KCu4(PO4)3 (space group P-1)
functional: r2SCAN
net moment: 0.00 μB per atom

MnPt2Se6 (space group C2/m)
functional: r2SCAN+rVV10
volume: 22.4 Å³ per atom

Fe5Sn (space group P-3m1)
functional: r2SCAN
elongation of the equilibrium shape: 1
flatness of the equilibrium shape: 1.07
share of the equilibrium shape on its main form of face: 26 %
mean surface energy of the equilibrium shape: 1.815 J/m²
formation energy of a 5 nm particle: 0.233 eV per atom
sphericity of the equilibrium shape: 0.97

KLiS (space group P63/mmc)
functional: r2SCAN
density: 1.90 g/cm³
cohesive energy: 3.17 eV/atom

half-Heusler MgCuSb
functional: r2SCAN
volume: 19.7 Å³ per atom
experimental value: volume 19.55 Å³/atom (diffraction)

La32SbN31 (space group Pm-3m)
functional: HSE06
theoretical band gap: 0.33 eV

Sc4CuS2 (space group Cmcm)
functional: r2SCAN
bulk modulus: 91 GPa

NaGdO2 (space group I41/amd)
functional: r2SCAN
theoretical band gap: 4.40 eV

Sr4Ca3Al5 (space group P63/mmc)
functional: r2SCAN+rVV10
theoretical band gap: 0.00 eV

Bi2Nb3S6 (space group P63/mcm)
functional: r2SCAN+rVV10
theoretical band gap: 0.00 eV

CdThMo3O12 (space group P63/m)
functional: HSE06
energy of formation: -2.27 eV per atom

TiTa2N4 (space group Cmcm)
functional: r2SCAN
remark: the magnetic order is undecided
net moment: 0.02 μB per atom

naldrettite (Pd2Sb), (130) surface plane
functional: r2SCAN
work function: 4.69 eV

La2CuO4 (space group Cmce), (010) surface
functional: r2SCAN
adsorption energy of whole H2 in r2SCAN: -0.17 eV

Sc3MoN4 (space group I-43m)
functional: r2SCAN
net moment: 0.00 μB per atom

Y2Rh3Al (space group R-3m)
functional: r2SCAN+rVV10
bulk modulus: 142 GPa

(010) TbRhH3 surface (space group Cmcm)
functional: r2SCAN
remark: on (010), next to Rh and Tb
barrier to splitting adsorbed H2 in r2SCAN: 0.87 eV
barrier to splitting gaseous H2 in r2SCAN: 0.717 eV
energy of H2's fragments side by side in r2SCAN: 0.42 eV
transition-state energy for splitting H2 in r2SCAN: 0.72 eV

brannerite-type MgV2O6 (space group C2/m), face: (1 0 -1)
functional: r2SCAN
share of the equilibrium shape on {10−1}: 22 %

(0001) CdWN2 surface (space group P63mc)
functional: r2SCAN+rVV10
surface energy: 1.17 J/m²

MoSeS (space group P-3m1), (0001) surface
functional: r2SCAN+D4
surface energy: 0.15 J/m²

Sr2Cd2Bi3 (space group C2/m)
functional: r2SCAN+rVV10
shear modulus: 20 GPa
Young's modulus: 50 GPa

Bi3ScS6 (space group R-3), Sr replacing Bi
functional: the study of a defect (r2SCAN, against HSE06's band edges)
defect's formation energy in mid-gap, under the growth that favours it: 0.21 eV

Ba2ZnO3 (space group C2/c)
functional: r2SCAN (on a learned potential's structures, which DFT didn't relax again where its forces were small, with any size correction from that potential's own relaxations)
migration barrier for interstitial Cu along the easiest path: 0.933 eV

BeGa2SiN4 (space group I-42m)
functional: the study of doping limits (r2SCAN, against HSE06's band edges)
n-type doping limit below the conduction-band bottom: 1.17 eV
p-type doping limit above the valence-band top: 1.98 eV